Formula, Symmetry, measured, Functional, Remark, Result
PbSe, P63/m, PbSe (Fm-3m): volume 28.71 Å³/atom (diffraction), DFT-PBE, -, average volume per atom 36.7 A^3/atom
Gd2ZnTe4, Fd-3m, -, DFT (r2SCAN), the magnetic order is undecided, magnetic moment 0.00 μB per atom
CoF3, Cmmm, CoF3 (perovskite): Néel temperature 460 K, "r²SCAN linear response, Monte Carlo", -, linear-response Néel temperature TN 605 K
KSc(C2O4)2·2H2O, P6222, -, hybrid DFT (HSE06), -, theoretical direct gap Eg^dir 5.20 eV
Li3MoBr6, P-62m, -, DFT (r2SCAN), -, formation energy -1.34 eV/atom
Sc3CdN, Pm-3m, -, DFT-PBE, -, density ρ 4.85 g/cc; energy relative to the most stable decomposition products -104 meV per atom; cohesive energy 4.66 eV/atom; D(EF) 0.35 per eV per atom
Ba(NH2)2, C2/m, -, G0W0@r²SCAN, -, offset of the lowest direct bandgap above the fundamental bandgap in one-shot GW before excitonic corrections 0.00 eV
Fe2GaIrO6, R3, -, DFT (r2SCAN), -, density ρ 7.66 g/cc; energy relative to the most stable decomposition products 100 meV per atom; cohesive energy 5.11 eV/atom
Hg4CdO4, C2/m, -, hybrid DFT (HSE06), -, theoretical direct gap Eg^dir 2.10 eV
CsRb3F3, Pm-3m, -, DFT (r2SCAN), -, formation energy -2.36 eV/atom
CsRb3NaAu5, P4mm, -, DFT (r2SCAN), -, density ρ 7.16 g/cc; cohesive energy 2.40 eV/atom; D(EF) 0.064 per eV per atom
chalcopyrite AuInTe2, -, -, HSE06 with spin-orbit coupling, -, theoretical energy band gap 0.00 eV
AsCl3, Pnma, -, r²SCAN+D4, -, density ρ 2.65 g/cc; energy relative to the most stable decomposition products -167 meV per atom
BiOsSe, P21/c, -, r²SCAN+rVV10, -, shear modulus μ 85 GPa; elastic modulus 211 GPa
Er4Y3Ir2Po2F2, Imm2, -, DFT (r2SCAN), -, formation energy -1.68 eV/atom
cerussite (PbCO3), Pnma, band gap 4.4 eV, hybrid DFT (HSE06), -, theoretical direct gap Eg^dir 4.57 eV
BaSrI4, P2/m, -, r²SCAN+rVV10, -, density ρ 4.21 g/cc; energy relative to the most stable decomposition products 65 meV per atom; cohesive energy 3.62 eV/atom
BaRuGe4, I4/mcm, -, DFT (r2SCAN), -, average volume per atom 23.1 A^3/atom
CsCeTa2O7, P4/mmm, -, DFT (r2SCAN), -, theoretical direct gap Eg^dir 0.31 eV
Ge2As2Te5, P-3m1, "density 6.3 g/cm³ (trigonal, X-ray density)", r²SCAN+rVV10, -, density ρ 6.31 g/cc; energy relative to the most stable decomposition products 30 meV per atom; cohesive energy 2.98 eV/atom
rhombohedral BaTiO3, -, "BaTiO3 (P4mm): band gap 3.55 eV (polycrystal, optical band gap)", r²SCAN+U, -, theoretical energy band gap 2.87 eV
Hg3CoO2F6, R-3m, -, r²SCAN+rVV10, -, site magnetic moment (max.) 0.57 μB; saturation magnetic polarisation Js 0.01 T; absolute value of the spin polarization at EF 19 %; FM stabilisation energy against the most favourable competing order -18 meV per magnetic atom
BeGaAsTe, Pmn21, -, DFT (r2SCAN), -, formation energy -0.45 eV/atom
LiVSiO5, P21/m, -, DFT (r2SCAN), -, formation energy -2.67 eV/atom